1. C14 Laves phase ZrTc₂: r²SCAN volume 17.0 Å³/atom; vs lab value: volume 17.01 Å³/atom (diffraction)
2. Cd₂RuCl₆ (C2/m): r²SCAN formation energy -1.11 eV/atom